| compound | symmetry | case | experimental value | theory | remark | average volume per atom [A^3/atom] |
|---|---|---|---|---|---|---|
| HfMoC2O8 | I-4m2 | at 1.5 GPa | - | PET-OMat-S (machine-learned potential) | - | 9 |
| B2NAs | Pm | - | - | r²SCAN | - | 10 |
| C1 N1 Nb1 Zr1 | P4/mmm | -0.5% uniaxial strain parallel to [001] | - | WC | - | 12 |
| PbCaHf2O6 | I-42m | - | - | GGA-PBE | - | 14 |
| NiAu2InSn | P3m1 | - | - | PET-OMat-S (machine-learned potential) | - | 20 |
| Ge15 Si1 | Pm | under an applied pressure of 2 GPa | - | GGA-PBEsol | - | 22 |
| Pd2AuIn intermetallic | Fm-3m | under an applied pressure of 10 GPa | - | GGA-PBEsol | - | 15 |
| S1 Se1 Zn2 | Cm | - | - | Stillinger-Weber (force field) | - | 21 |
| Br6 Cs2 Ge1 Sn1 | P4/m | (100) biaxial strain, ε = +1.6% | - | GGA-PBEsol | - | 36 |
| body-centered tetragonal ZnO | - | - | ZnO (P63mc): volume 11.80 Å³/atom (diffraction) | BLYP | - | 13 |
| Cd1 Hg1 S1 Te1 | P3m1 | (0001) biaxial strain, ε = -2% | - | PET-OMat-S (machine-learned potential) | - | 31 |
| barium aluminum hafnium oxide (BaAl2HfO6) | P4/mmm | - | - | GGA-PBE | - | 11 |
| Ge2 P4 Si1 | P2_1/m | - | - | GGA-PBEsol | - | 22 |
| calcium nickel rhenium selenide (Ca3NiReSe7) | I4mm | - | - | PET-OMAD-S (machine-learned potential) | - | 23 |
| Co | Fm-3m | - | volume 11.13 Å³/atom (diffraction) | GGA-PBE | - | 11 |
| WMoRu3Co3 intermetallic | Pm | - | - | SevenNet-l3i5 (machine-learned potential) | - | 13 |
| Ag1 La1 S1 Te1 | P2_1/c | - | - | GGA-PBE | - | 26 |
| Ge2 Hf1 O8 Zr1 | P2 | - | - | GGA-PBE | - | 13 |
| rhodochrosite (MnCO3) | R-3c | - | volume 10.29 Å³/atom (295 K, diffraction) | GGA-PBEsol | not the ground state | 10 |
| TaMo3Se8 | P-6m2 | - | - | PBE+D3(BJ) | - | 20 |
| zinc-blende NbN | F-43m | - | NbN (Fm-3m): volume 10.47 Å³/atom (diffraction) | r²SCAN | - | 13 |
| BaFe2HfO6 | R3 | - | - | GGA-PBE | - | 13 |
| zinc-blende BP | - | -4.5% uniaxial strain parallel to [111] | unstrained BP (F-43m): volume 11.77 Å³/atom (diffraction) | LDA | - | 11 |
| InGa2AlO6 | Cm | -1% uniaxial strain along [001] | - | GGA-PBE | - | 11 |